Computed values

Compound, Space group, Method, Result, lab value
FeKSe2, #15, r2SCAN meta-GGA, formation energy -0.93 eV/atom, -
CoBiRa2O6, #139, r²SCAN+U, formation energy -1.92 eV/atom, -
monoclinic EuI2, -, DFT (PBE), volume 42.9 Å³/atom, volume 41.04 Å³/atom (diffraction)
Zn7Ru9Sb8, #225, r2SCAN meta-GGA, calculated band gap 0.00 eV, -
VTcO4, I41md, r²SCAN+U, lead of the best altermagnetic order over the best other -19.2 meV per magnetic atom, -
KNi2F6, P4/mmm, r²SCAN+U, volume 12.9 Å³/atom, -
IrLiS2, #62, r²SCAN+rVV10, Bader charge of S -0.71 e, -
MnSrO3, #20, DFT (PBEsol), calculated band gap 1.73 eV, "MnSrO3 (4H hexagonal perovskite, P63/mmc): band gap 2.5 eV (film, UV-Vis transmission)"
CaC2, #166, r2SCAN meta-GGA, calculated least direct gap 4.33 eV, -
NiMgO2, #12, r2SCAN meta-GGA, largest atomic moment 1.64 μB; magnetisation 0.38 T; lead of parallel spins over the best other order -78 meV per magnetic atom, -
Mn2O3H3I, #11, r2SCAN meta-GGA, formation energy -1.34 eV/atom, -
MnCs2Cl4F2, #139, r²SCAN+U+rVV10, volume 26.3 Å³/atom, -